Calculated properties

We ran GGA-PBEsol on CsSc₃Te₄ (cesium scandium telluride) (space group P3̄m1) and found that its shear modulus μ is 24 GPa and its Young's modulus is 60 GPa.
We ran r²SCAN on Ba₆IrO₈ (barium iridium oxide) (space group Fm3̄m) and found that its maximum atomic magnetic moment μ_max is 0.51 μB, its magnetic polarization J is 0.00 T and its lowest energy among non-FM spin configurations, referenced to FM is -8 meV per magnetic atom.
When AlVO₄ (aluminium vanadate) (space group P1̄) is calculated with r²SCAN, the volume per atom is 12 Å³ per atom.
When a (100)-oriented surface of AlAsO₄ (aluminium arsenate) (space group I4₁md) is calculated with band alignment in G0W0 (on r2SCAN's bands), the E_vac − E_VBM at the G0W0 level is 9.61 eV and the one-shot GW electron affinity at the most stable facet is 5.81 eV.
When a (0001)-oriented surface of Zr₂Ta₃Hg₂C₄ (zirconium tantalum mercury carbide) (space group P3̄m1) is calculated with the study of adsorption in HSE06 (starting from r2SCAN's structures), the HSE06-calculated oxygen adsorption energy ΔE_O is 2.11 eV.
We ran r2SCAN+rVV10 on a neutral Vac_V center in Mg₃VS₄ (magnesium vanadium sulfide) (space group R3̄m) (vanadium chemical potential at its upper limit) and found that its formation enthalpy is 1.7 eV.
When the (211) surface of ZrWMo (space group Imma) is calculated with r²SCAN, the vacuum work function is 3.9 eV.
When a (110)-oriented surface of Zr₃Pd₃Sb₄ (zirconium palladium antimonide) (space group I4̄3d) is calculated with r²SCAN (remark: on (110), C next to Zr, H to Pd and Zr), the r²SCAN co-adsorption energy of adjacent CH₄ fragments is 0.07 eV.
When AlSiCN (space group Pmm2) is calculated with r²SCAN, the B0 is 218 GPa.
We ran r²SCAN on intermetallic FeBe₂ (space group P3m1) (remark: the magnetic order is undecided) and found that its maximum atomic magnetic moment μ_max is 2.46 μB, its magnetic polarization J is 0.00 T, its spin polarization ratio at the Fermi energy (absolute value) is 0.00 % and its lowest energy among non-FM spin configurations, referenced to FM is -4 meV per magnetic atom. Measurements on FeBe2 (P63/mmc) find a net moment of 0.647 μB/atom (at 5 K, by magnetisation measurements).
We ran HSE06+D3 on KBeAs (potassium beryllium arsenide) (space group P4/nmm) and found that its total magnetic moment per atom is 0.0 μB/atom.
We ran r²SCAN on LiMg15Al2Te18 (space group P-1) (anion: Te) and found that its hydrolysis reaction energy ΔE for H₂Te generation is -1.31 eV per H₂O.